DFT-r2SCAN predicts that Rb2NaRhF6 (space group Fm-3m) has a mean atomic volume of 15.1 Å³ per atom. Experimentally, Rb2NaRhF6 (Fm-3m) has a volume of 15.31 Å³/atom (diffraction).
PET-MAD-S 1.6 (machine-learned potential) predicts that GaInSb2 (space group Pmc21) has a mean atomic volume of 31.9 Å³ per atom.
DFT-r2SCAN gives BaCa3H4N4 (space group I4mm) a mean atomic volume of 13.2 Å³ per atom.
HSE03 predicts that Al2NiMo (space group Fm-3m) (ε_biax = +1% in the (001) plane) has a mean atomic volume of 13.5 Å³ per atom.
r²SCAN+D3(BJ) predicts that ZrHfSeTe3 (space group Cm) has a mean atomic volume of 29.7 Å³ per atom.
DFT-HSE06 gives ZrSiGe2O8 (space group Immm) (P = 5 GPa) a mean atomic volume of 9.6 Å³ per atom.
DFT-r2SCAN predicts that Cd2ZnSSe2 (space group P3m1) has a mean atomic volume of 20.7 Å³ per atom.
Stillinger-Weber (force field) gives CdHg4S5 (space group R3m) a mean atomic volume of 25.1 Å³ per atom.
PET-OMat-S (machine-learned potential) predicts that Hf2CSi (space group Pmn21) has a mean atomic volume of 16.2 Å³ per atom.
DFT-r2SCAN gives Zn5MgSe6 (space group P3m1) a mean atomic volume of 23.3 Å³ per atom.
DFT-PBEsol predicts that HfPbO3 (space group R3m) (ε_biax = -0.75% in the (0001) plane) has a mean atomic volume of 14.0 Å³ per atom. As measured, unstrained HfPbO3 (Pbam) has a volume of 14.10 Å³/atom (100 K, diffraction).
DFT-r2SCAN predicts that Sn6SiGe3 (space group R3m) has a mean atomic volume of 29.8 Å³ per atom.
DFT-PBEsol gives Ca2SrO3 (space group Immm) a mean atomic volume of 15.5 Å³ per atom.
DFT-PBEsol predicts that Si2CGe (space group P63mc) has a mean atomic volume of 15.0 Å³ per atom.
TM predicts that rock-salt ZrN (space group Fm-3m) (-1.5% biaxial strain in the (111) plane) has a mean atomic volume of 11.8 Å³ per atom. In the lab, unstrained ZrN (Fm-3m) shows a volume of 11.99 Å³/atom (diffraction).
GFN1-xTB (tight binding) predicts that Ga4NAs3 (space group Amm2) has a mean atomic volume of 21.1 Å³ per atom.